Compound, Space group, System, Method, Cell volume per atom [Å³/atom], experiment
L12 TaIr3, #221, at 2 GPa, TM, 14.6, TaIr3 (Pm-3m) at ambient pressure: volume 14.70 Å³/atom (diffraction)
In5AlN6, #146, -, GFN1-xTB (tight binding), 16.5, -